Simulation summary

Compound & Symmetry & Case & measured & Theory & Remark & Result \\
\hline
monoclinic BaPbTi2O6 & Pm & - & - & DFT-HSE06 & - & theoretical smallest direct gap 3.197 eV \\
monoclinic TaVS5 & Pm & - & - & DFT-PBE & - & lattice constant a 4.633 Å; lattice constant b 4.436 Å; lattice constant c 7.608 Å; density 4.189 g/cm³; mean distance to the nearest neighbour 2.326 Å; β of the conventional cell 96.00 ° \\
orthorhombic AlB3As4 & Imm2 & - & - & PBE+rVV10L & - & density of states within about 0.2 eV of the Fermi level 0.032 states/eV per atom \\
tetragonal CaMgMo2Se8 & I-4 & - & - & AM05 & doubtful: it includes the strain energy of another functional's geometry & energy of formation -0.47 eV per atom \\
trigonal Ga2AsBi & P3m1 & +1% [1-100] uniaxial strain & - & DFT-PBE & - & energy relative to the unstrained cell 0.462 meV/atom; uniaxial stress, positive in tension 0.553 GPa \\
GeBi2Te4 & - & sheet, -1% uniaxial strain along a shortest lattice vector & - & GLLB-SC & - & mean electron mass 0.14 electron masses \\
trigonal ordered PtS0.25SeTe0.75 & P3m1 & -1.5% biaxial strain parallel to (0001) & - & PBE+D3(BJ) & - & lattice constant a 3.802 Å; lattice constant c 19.81 Å; density 10.12 g/cm³; mean distance to the nearest neighbour 2.565 Å; shortest distance from Te to its first shell of neighbours 2.628 Å; longest distance from Te to its first shell of neighbours 2.657 Å \\
Cd4HgZnSe6 & Cm & at 4 GPa & - & Stillinger-Weber (force field) & - & volume 25.2 Å³ per atom \\
KZnAs & P63mc & - & - & DFT-PBE & doubtful: the gap is so narrow that the bands may be crossed or inverted & theoretical band gap 0.09 eV \\
KNbO3 & Pm-3m & -1.2% uniaxial strain along [111] & unstrained KNbO3 (P4mm): volume 12.98 Å³/atom (diffraction) & DFT-PBEsol & - & volume 12.6 Å³ per atom \\
rhombohedral TiTaB2 & R-3m & - & - & MACE-MPA-0 (machine-learned potential) & - & bulk modulus 238 GPa \\
Ti2TaVGe2Si6 & C2 & -3% uniaxial strain along [010] & - & DFT-PBEsol & - & longest distance from Si to its first shell of neighbours 3.238 Å; mean transverse strain 0.309 % \\
monoclinic TaSbS5 & Pm & - & - & HSE06@PBE & - & theoretical smallest direct gap 1.313 eV \\
trigonal ordered Cd0.5Zn0.5S & P3m1 & -1.2% [0001] uniaxial strain & - & DFT-PBEsol & - & lowest optical phonon at the zone centre (negative if imaginary) 52.86 cm⁻¹ \\
YOI & P4/nmm & - & - & GW (G₀W₀@PBE) & - & theoretical smallest direct gap 5.108 eV \\
Al3InN4 & P-43m & at 4.5 GPa & - & DFT-HSE06 & - & theoretical smallest direct gap 3.887 eV \\
rhombohedral LiTaF3 & R-3 & - & - & LDA+U & doubtful & mean electron mass 0.22 electron masses \\
rhombohedral B2NP & R3m & +1.6% [0001] uniaxial strain & - & GFN1-xTB (tight binding) & - & energy relative to the unstrained cell 3.798 meV/atom; uniaxial stress, positive in tension 8.418 GPa \\
NbWCN & Pmm2 & - & - & DFT-PBEsol & - & lowest optical phonon at the zone centre (negative if imaginary) 203.6 cm⁻¹ \\
hexagonal NiAs & P63/mmc & cell parameters taken from MnAs & - & DFT-PBE & - & density of states within about 0.2 eV of the Fermi level 0.602 states/eV per atom; mean Fermi velocity 5.475 10⁵ m/s; largest spin moment on one atom 0.000 μB \\
rutile GeO2 & P42/mnm & - & band gap 4.6 eV (rutile) & PBE+D3 & - & theoretical smallest direct gap 0.705 eV \\
tetragonal WS3 & P4/nmm & - & - & PET-MAD-S 1.6 (machine-learned potential) & - & volume 28.3 Å³ per atom \\
monoclinic AlB3N4 & C2/m & - & - & rev-vdW-DF2 & - & lattice constant a 13.58 Å; lattice constant b 2.622 Å; lattice constant c 9.389 Å; density 2.385 g/cm³; mean distance to the nearest neighbour 1.485 Å; β of the conventional cell 106.0 ° \\
SbOBr & - & 2D sheet, cell parameters taken from VOBr & - & DFT-PBE & - & ionization potential 6.14 eV \\
EuSnN2 & P3m1 & +1.6% biaxial strain in the (0001) plane, other dimensions held & - & DFT-PBE & - & mean Fermi velocity 0.858 10⁵ m/s; largest spin moment on one atom 6.333 μB; energy relative to the unstrained cell 5.013 meV/atom; mean in-plane stress, positive in tension 2.842 GPa \\
cubic MoIrSi & F-43m & - & - & DFT (LDA) & - & theoretical band gap 0.00 eV \\
Bi2SbAsSe3Te3 & - & 2D sheet & - & DFT-PBE & doubtful & electron affinity 4.70 eV \\
rhombohedral In2NSb & R3m & - & - & DFT-PBEsol & doubtful & mean Fermi velocity 4.901 10⁵ m/s \\
PtPdNi2Si4 & Pm & -1.2% biaxial strain in the (100) plane & - & DFT-PBEsol & - & longest distance from Pt to its first shell of neighbours 2.816 Å; strain normal to the (100) plane 1.119 % \\
tetragonal Sr2HfSnO6 & I4/m & - & - & DFT-PBEsol & doubtful & hole mass (harmonic mean over directions) 2.054 m_e \\
orthorhombic Fe2P & Pnma & - & Fe2P (P-62m): ordered moment 2.2 μB (for Fe, the largest, at the site with five P neighbours, by neutron diffraction) & DFT-PBEsol & - & density of states within about 0.4 eV of the Fermi level 0.972 states/eV per atom; spin polarisation near the Fermi level -3.59 %; largest spin moment on one atom 1.388 μB \\
trigonal MnVP2 & P-3m1 & - & - & DFT-PBE & - & density of states within about 0.2 eV of the Fermi level 0.725 states/eV per atom; mean Fermi velocity 2.520 10⁵ m/s; spin polarisation near the Fermi level -5.27 %; largest spin moment on one atom 1.742 μB \\